Calculated properties

1. PbAl2ZrO6 (space group I-42m, #121): GGA-PBEsol theoretical E_gap 1.96 eV
2. Sn5C4Ge (space group R3m): revTPSS theoretical E_gap 0.00 eV
3. GaAl3P2As2 (space group P3m1, #156): HSE theoretical E_gap 2.07 eV
4. Sc7InN8 (space group C2/m, #12): GGA-PBEsol theoretical E_gap 0.29 eV
5. rutile GeO2, biaxially strained by +1.5% in the (001) plane, cell otherwise fixed: HSE06@PBE theoretical E_gap 2.68 eV [measured: unstrained GeO2 (rutile, P42/mnm): band gap 4.6 eV (single crystal, spectroscopic ellipsometry)]
6. Ga5PSb4 (space group P4/mmm), at 6 GPa: rev-vdW-DF2 theoretical E_gap 0.00 eV
7. InP (space group I4/mcm, #140): revTPSS theoretical E_gap 0.00 eV [measured: InP (F-43m): band gap 1.29 eV (298 K)]
8. 1T-PtS2 (space group P-3m1, #164), biaxial ε∥ = -3.6%, (0001) plane: HSE06@PBE theoretical E_gap 1.43 eV [measured: unstrained PtS2 (P-3m1): band gap 0.95 eV (layer-type structure)]
9. NaNbO3 (space group Pna21, #33): PBE0@PBE theoretical E_gap 5.37 eV [measured: NaNbO3 (Pbcm): band gap 3.78 eV (295 K, spectroscopic ellipsometry)]
10. Al4PAs3 (space group Amm2): GGA-PBEsol theoretical E_gap 1.18 eV
11. HfSSe (space group P3m1): DFT-LDA theoretical E_gap 0.40 eV
12. Pb2SSe, sheet: DFT-LDA theoretical E_gap 1.23 eV
13. rock-salt PbSe (space group Fm-3m), started as R3m: HSEsol theoretical E_gap 0.67 eV [measured: band gap 0.26 eV (rocksalt, direct)]
14. marcasite-type RuAs2 (space group Pnnm, #58), ε_[010] = +0.5%, uniaxial: HSE06@PBE (remark: doubtful: the k-points may have missed a band edge, or a crossing of bands) theoretical E_gap 0.98 eV [measured: unstrained RuAs2 (Pnnm): optical gap 0.8 eV (powder, 295 K, approximate, diffuse reflectance)]
15. La4N3F3 (space group P2/m, #10), biaxial ε∥ = -4.5%, (001) plane: DFT-LDA theoretical E_gap 0.50 eV
16. CdZnPb (space group P-6m2, #187), at 8 GPa: rSCAN theoretical E_gap 0.00 eV
17. BaPbHf2O6 (space group P4/mmm, #123), biaxial ε∥ = -1.6%, (001) plane: HSE06@PBE theoretical E_gap 4.64 eV
18. Fe3N4 (space group Fd-3m, #227): PBE+U theoretical E_gap 0.00 eV
19. HfSi3C4 (space group P3m1, #156): HSEsol theoretical E_gap 1.58 eV
20. AlIn3N4 (space group P-43m): DFT-LDA theoretical E_gap 0.40 eV
21. In2GaAlO6 (space group R3, #146), ε_[11-20] = -1.5%, uniaxial: HSE06@PBE theoretical E_gap 3.80 eV
22. Co3Ni2Si10 (space group C2/m, #12), ε_[100] = -3%, uniaxial: DFT-LDA theoretical E_gap 0.00 eV
23. Mn6RuPtN2 (space group P4/mmm), +1.5% biaxial strain in the (001) plane: GGA-PBE (remark: doubtful) theoretical E_gap 0.00 eV
24. In5AlP6 (space group P-4m2, #115): DFT-LDA (remark: doubtful: the result may owe much to the strain of another method's geometry) theoretical E_gap 0.76 eV